DFT results

Compound & Symmetry & System & Functional & Remark & Result & experiment \\
\hline
NiReS4 & Cmmm & - & PBEsol+SOC & - & DOS within ~0.2 eV of E$_{F}$ 0.732 states/eV per atom & - \\
NiAs-type MoN & P6$_{3}$/mmc & shear strain of +1.8% between the [11-20] and [1-100] directions & optB88-vdW & - & DOS within ~0.2 eV of E$_{F}$ 0.493 states/eV per atom; average band velocity magnitude at E$_{F}$ 6.637 10⁵ m/s; energy relative to the unstrained structure 1.825 meV per atom; stress in shear 3.267 GPa & - \\
hexagonal B$_{2}$Ta & - & - & GGA-PBEsol & - & DOS within ~0.2 eV of E$_{F}$ 0.328 states/eV per atom; average band velocity magnitude at E$_{F}$ 8.867 10⁵ m/s; shear modulus (VRH average) 215.8 GPa; Hill Young's modulus E$_{H}$ 528.2 GPa; elastic tensor component C$_{11}$ 628.2 GPa; elastic tensor component C$_{12}$ 148.9 GPa & shear modulus = 228 GPa (powder), Young's modulus = 550 GPa \\
Al$_{2}$Ga$_{3}$N$_{4}$Sb & Cm & - & GGA-PBEsol & - & DOS within ~0.2 eV of E$_{F}$ 0.165 states/eV per atom & - \\
As$_{2}$La$_{2}$Pd & P6$_{3}$/mmc & pressurized to 0.5 GPa & WC & - & DOS within ~0.2 eV of E$_{F}$ 0.234 states/eV per atom & - \\
AsLaPd$_{2}$Sb & P4/nmm & - & AM05 & - & DOS within ~0.2 eV of E$_{F}$ 0.340 states/eV per atom & - \\
MoTa$_{5}$ & Cmmm & pressurized to 4 GPa & GGA-PBEsol & - & DOS within ~0.2 eV of E$_{F}$ 1.096 states/eV per atom & - \\
Mn$_{3}$PdSn$_{4}$Y$_{2}$ & P-4m2 & - & HSE & - & DOS within ~0.2 eV of E$_{F}$ 0.337 states/eV per atom; spin polarisation near the Fermi level -37.03 %; maximum site-projected spin moment 4.491 Bohr magnetons & - \\
InIrRh$_{6}$ & P4/mmm & - & LDA & doubtful: the average over energy may be far from the value at the Fermi level itself, and can even change the other way & DOS within ~0.2 eV of E$_{F}$ 0.910 states/eV per atom & - \\
O$_{3}$Pb$_{4}$S & P-43m & - & MS-B86bl & - & DOS within ~0.2 eV of E$_{F}$ 0.182 states/eV per atom & - \\
Zr5Se4 & I4/m & +2% uniaxial strain along [110] & GAM & - & DOS within ~0.2 eV of E$_{F}$ 0.625 states/eV per atom & - \\
NbSiV$_{2}$ & Ama2 & - & r2SCAN+D3(BJ) & - & DOS within ~0.2 eV of E$_{F}$ 1.140 states/eV per atom & - \\
Al$_{3}$CoCu$_{2}$LiScTa & Pm & +1.6% (001) biaxial strain & HSE & - & DOS within ~0.2 eV of E$_{F}$ 0.465 states/eV per atom; energy relative to the unstrained structure 3.444 meV per atom; average in-plane stress (tensile positive) 2.228 GPa & - \\
Cu2 Dy1 Si2 & I4/mmm & +1% uniaxial deformation along [001] & GGA-PBEsol & - & DOS within ~0.2 eV of E$_{F}$ 1.598 states/eV per atom; spin polarisation near the Fermi level -83.47 %; maximum site-projected spin moment 4.653 Bohr magnetons; energy relative to the unstrained structure 0.635 meV per atom; stress along the uniaxial loading direction (positive for tension) 1.655 GPa & unstrained Cu2 Dy1 Si2 (I4/mmm): ordered moment = 8.2 μB (for Dy, neutron powder diffraction) \\
L12 TaCo3 & Pm-3m & -1.5% uniaxial strain along [111] & r²SCAN & - & DOS within ~0.2 eV of E$_{F}$ 0.710 states/eV per atom; average band velocity magnitude at E$_{F}$ 2.964 10⁵ m/s; energy relative to the unstrained structure 3.977 meV per atom; stress along the uniaxial loading direction (positive for tension) -7.143 GPa & - \\
CoCu$_{6}$ & R-3 & - & r²SCAN & - & DOS within ~0.2 eV of E$_{F}$ 0.394 states/eV per atom; spin polarisation near the Fermi level -23.15 %; shear modulus (VRH average) 61.29 GPa; Hill Young's modulus E$_{H}$ 162.9 GPa; elastic tensor component C$_{11}$ 260.7 GPa; elastic tensor component C$_{12}$ 113.2 GPa & - \\
Re$_{3}$Ru & Imm2 & - & r²SCAN & - & DOS within ~0.2 eV of E$_{F}$ 0.673 states/eV per atom; average band velocity magnitude at E$_{F}$ 5.158 10⁵ m/s & - \\
Al$_{5}$Zn & Cmmm & - & vdW-DF3-opt1 & - & DOS within ~0.2 eV of E$_{F}$ 0.347 states/eV per atom & - \\
AsGa$_{2}$In$_{2}$Sb$_{3}$ & R-3m & - & HSE & doubtful & DOS within ~0.2 eV of E$_{F}$ 0.427 states/eV per atom & - \\
RuW & Imma & - & r²SCAN & - & DOS within ~0.2 eV of E$_{F}$ 0.980 states/eV per atom; average band velocity magnitude at E$_{F}$ 3.425 10⁵ m/s & - \\
Au$_{6}$PdTi & C2/m & ε_[100] = -2%, uniaxial & r²SCAN & - & DOS within ~0.2 eV of E$_{F}$ 0.543 states/eV per atom; energy relative to the unstrained structure 1.815 meV per atom; stress along the uniaxial loading direction (positive for tension) -1.657 GPa & - \\
Zn4SSeTe2 & C2/m, monoclinic & - & r²SCAN & - & DOS within ~0.2 eV of E$_{F}$ 0.238 states/eV per atom & - \\
Ti3PtSi4 & Pm & -1.5% uniaxial strain along [001] & r²SCAN & - & DOS within ~0.2 eV of E$_{F}$ 0.568 states/eV per atom; energy relative to the unstrained structure 1.023 meV per atom; stress along the uniaxial loading direction (positive for tension) -1.296 GPa & - \\
CuPd & R-3m & - & BLYP & - & DOS within ~0.2 eV of E$_{F}$ 0.507 states/eV per atom; average band velocity magnitude at E$_{F}$ 5.778 10⁵ m/s & - \\